Calculated properties

At the HSE06 level, Sr3In2P4 (Pnnm) shows a lattice constant a of 6.941 angstrom, a cell parameter along the b axis of 16.30 angstrom, a cell length c of 4.294 angstrom, a density of 4.214 g cm⁻³, a mean nearest-neighbour (NN) spacing of 2.745 angstrom and a min. internuclear distance of 2.577 angstrom. Measurements on Sr3In2P4 (Pnnm) find a = 6.828 Å (crystal structure determination, on the paper's own axes) and a density of 4.28 g/cm³ (orthorhombic, X-ray density).
According to r2SCAN, a neutral Ge-on-Ni antisite (next to 1 Ge, 4 Ni and 5 Si) in Ni3GeSi2 (P21/m) (24-atom cell) has a mean density of states in a window of roughly ±0.4 eV centred on E_F of 0.404 states/eV per atom.
At the PET-OMat-S (machine-learned potential) level, Co3Ni2Cu3 (R3m) shows a bulk modulus of 175 GPa.
At the PET-OMat-S (machine-learned potential) level, Ti2CoZn (P4/mmm) shows a ΔH_f of -0.28 eV/atom.
According to PBEsol, In5Te2Se2S (R3m) has an elastic stiffness constant C33 of 58.98 GPa, an elastic stiffness constant C44 of 19.56 GPa, a Poisson's ratio (Hill) of 0.344, a longitudinal sound velocity v_l (polycrystalline) of 3.309 km s⁻¹, a v_t (polycrystal) of 1.613 km s⁻¹ and a Debye temperature Θ_D from the average sound velocity of 182.5 K.
According to PET-OMAD-S (machine-learned potential), Nb2VAu2 (I4/mmm) has a bulk modulus of 186 GPa.
At the HSE06 level, a (110)-oriented HfRhCuZn surface (F-43m) (film thickness 4.4 Å) (remark: doubtful: it includes the strain energy of another functional's geometry) shows a specific surface energy of 1.59 J/m2.
According to PBEsol, Sc5Ir3 (P-1) has a mean density of states in a window of roughly ±0.4 eV centred on E_F of 0.751 states/eV per atom.
At the r2SCAN+D3(BJ) level, a 2D sheet of Nb2CSSe (P3m1) (layer count 3) shows a mean density of states in a window of roughly ±0.2 eV centred on E_F of 0.231 states/eV per atom.
At the BEEF-vdW level, rhombohedral LaCuO3 shows a ΔH_f of -2.06 eV/atom.
At the r2SCAN level, Ca2Ag2CuNi7 (Pm) shows a ΔH_f of -0.01 eV/atom.
At the HSE06 level, the (110) surface of TiRhCu (I4mm) (8.9 Å film) (remark: doubtful: it includes the strain energy of another functional's geometry) shows a specific surface energy of 2.02 J/m2.
According to HISS, TaNb4Ga3 (C2/c) has a mean density of states in a window of roughly ±0.4 eV centred on E_F of 0.434 states/eV per atom.
According to rVV10, a neutral Ga interstitial in Ga8Te3SeS4 (P1) (32-atom cell) has a theoretical width of the largest electronic gap close to E_F of 0.547 eV and a theoretical highest occupied to lowest unoccupied eigenvalue gap of 0.000 eV.
At the HSE06 level, Ba2Ga3Si (Fmmm) shows a mean density of states in a window of roughly ±0.4 eV centred on E_F of 0.346 states/eV per atom.
At the PBEsol level, Cd at the Ag position (Cd_Ag) in ScPd2Ag (P4/mmm) (site fraction 1/8) shows a mean density of states in a window of roughly ±0.4 eV centred on E_F of 0.620 states/eV per atom.